[rigid-ion Morse (force field)] tetragonal rutile SnO2, +2% (001) biaxial strain: mean atomic volume = 12.3 Å^3/atom [lab value: unstrained SnO2 (P42/mnm): volume = 11.92 Å³/atom (diffraction)]
[DFT (PBE)] lithium molybdenum fluoride (Li2MoF6) (P4_2/mnm): mean atomic volume = 11.7 Å^3/atom [lab value: volume = 11.21 Å³/atom (diffraction)]